Calculated properties

Ca3SeTe2 (space group P-3m1) was studied in PBEsol, where its conduction-band effective mass equals 0.34 m0.
Within PBEsol, VTaNb (space group I4mm, No. 107) is found to have a calculated Eg of 0.00 eV.
Within r²SCAN, tetragonal LaNbO4 is found to have a lowest optical-branch frequency at the BZ center (negative for an imaginary mode) of 87.72 cm-1, a ⟨ε∞⟩ of 4.328, a n_avg (long-wavelength limit, mean over directions) of 2.080 and a refractive index difference ne − no of -0.049. In the lab, LaNbO4 (C2/c) shows a refractive index of 2.105 (at 589 nm, middle principal value).
Within Tersoff (force field), Si7C (space group Pmm2, No. 25) is found to have an atomic volume of 17.0 A^3/atom.
Ag2CdGeSeTe3 (space group Cm) (+2% uniaxial strain along [100], other dimensions held) was studied in SG4, where its lowest optical-branch frequency at the BZ center (negative for an imaginary mode) equals 26.33 cm-1.
MgGeP2 (space group P-4m2, No. 115) was studied in HSE03, where its calculated Eg equals 0.88 eV. Measurements on MgGeP2 (sphalerite, F-43m) find a band gap of 2.0 eV.
CuGaSn (space group F-43m, No. 216) was studied in LDA, where its average DOS within approximately ±0.2 eV of the Fermi level equals 0.345 states/eV per atom and its average Fermi velocity equals 11.54 10⁵ m/s.
ZrW (space group Fd-3m, No. 227) was studied in HSE06, where its average DOS within approximately ±0.2 eV of the Fermi level equals 0.847 states/eV per atom and its average Fermi velocity equals 6.549 10⁵ m/s.
NaRhTe2 (space group P-3m1) was studied in r²SCAN, where its lattice parameter a equals 4.065 Å, its lattice parameter c equals 7.020 Å, its mass density equals 6.301 g/cm³ and its mean nearest-neighbour (NN) spacing equals 2.822 Å.
Within HSE06, ZrMo3N2 (space group Amm2, No. 38) is found to have a calculated Eg of 0.00 eV.
Within rev-vdW-DF2, SiP (space group R3m) is found to have an E_f of -0.14 eV atom⁻¹. In the lab, SiP (Cmc21) shows a formation enthalpy of -15 kcal/mol.
Within PBEsol, Co2AgAl (space group P3m1) is found to have a lowest optical-branch frequency at the BZ center (negative for an imaginary mode) of 73.68 cm-1.
Sc2Te3 (space group C2/c, No. 15) (under 2 GPa pressure) was studied in PET-OMAD-S (machine-learned potential), where its atomic volume equals 27.3 A^3/atom. Measurements on Sc2Te3 (Fddd) at ambient pressure find a volume of 29.41 Å³/atom (298 K, diffraction).
Within PET-OMat-S (machine-learned potential), LaCuGa2Al (space group I-4m2, No. 119) is found to have an atomic volume of 19.4 A^3/atom.
Within r²SCAN, K2Na2OSe (space group P4mm, No. 99) (under biaxial strain of +1.6% in the (100) plane) is found to have a lowest optical-branch frequency at the BZ center (negative for an imaginary mode) of -48.12 cm-1, a ⟨ε∞⟩ of 3.386 and a n_avg (long-wavelength limit, mean over directions) of 1.840.
Within r²SCAN, FeB-type TiSi is found to have a lattice parameter a of 6.504 Å, a unit-cell parameter b of 3.635 Å, a lattice parameter c of 4.987 Å, a mass density of 4.279 g/cm³ and a mean nearest-neighbour (NN) spacing of 2.476 Å. Experiment gives it a = 6.55, b = 3.64, c = 4.99 Å (published cell of synthetic TiSi, on the paper's own axes) and a density of 4.34 g/cm³ (FeB type).
Within PBEsol+DMFT, RhPt2 (space group Immm, No. 71) is found to have a largest persistent d-electron local moment in the paramagnet of 0.250 μ_B, a largest instantaneous d-shell magnetic moment of 1.305 μ_B and a quasiparticle mass enhancement of 1.135.
In5GaAsPSb4 (space group Cm) (-0.5% uniaxial strain along [100]) was studied in PBEsol, where its calculated Eg equals 0.00 eV.
Fe7Pd (space group R-3m, No. 166) was studied in SevenNet-l3i5 (machine-learned potential), where its bulk modulus B equals 231 GPa.
Cs2SeI4 (space group I4/mmm, No. 139) was studied in r2SCAN+D3(BJ), where its atomic volume equals 50.6 A^3/atom.
Within optB88-vdW, In3Ga2Sb3Te3 (space group Pmm2) (remark: doubtful: it includes the strain energy of another functional's geometry) is found to have an excess enthalpy over a mechanical mixture of Pmm2 Ga5Sb3Te3 and Pmm2 In5Sb3Te3 of 3.910 meV/atom.
Within r²SCAN, AlVO4 (space group P2/c) is found to have a calculated direct gap Eg,dir of 1.832 eV.
GeAs2S4 (space group R-3m, No. 166) was studied in rVV10, where its C13 equals 22.80 GPa, its C33 equals 51.61 GPa, its C44 equals 23.16 GPa and its Poisson's ratio νH in the Hill approximation equals 0.253.
Sr2Ca4TeSe5 (space group C2, No. 5) was studied in r2SCAN+D3(BJ), where its ⟨ε∞⟩ equals 5.100 and its n_avg (long-wavelength limit, mean over directions) equals 2.258.
Within LDA, KScIn2I5Cl (space group P1, No. 1) is found to have a calculated Eg of 1.97 eV.
Within LMBJ, LiYTe2 (space group R-3m, No. 166) is found to have a reciprocal of the direction-averaged inverse hole effective mass of 0.426 m0.
Within PBEsol, IrPtCuAl (space group F-43m) is found to have a calculated Eg of 0.00 eV.
Ta2Zr (space group C2/m, No. 12) was studied in SG4, where its calculated Eg equals 0.00 eV.
Within r²SCAN, Sc2C3N6 (space group C2/m, No. 12) is found to have an E_f of -0.84 eV atom⁻¹.
BAlAs2 (space group Pmm2, No. 25) (under biaxial strain of +3% in the (001) plane) was studied in SCAN+rVV10, where its ΔE vs. the undeformed cell equals 17.33 meV/atom and its mean in-plane stress (negative in compression) equals 5.030 GPa.
Within HSE06, K3H2F (space group I4/mmm) is found to have an E_f of -1.07 eV atom⁻¹.
Within PET-OMat-S (machine-learned potential), Fe2CoGe (space group P4/mmm, No. 123) (under biaxial strain of +1% in the (100) plane) is found to have a ΔE vs. the undeformed cell of 0.630 meV/atom and a mean in-plane stress (negative in compression) of 0.571 GPa.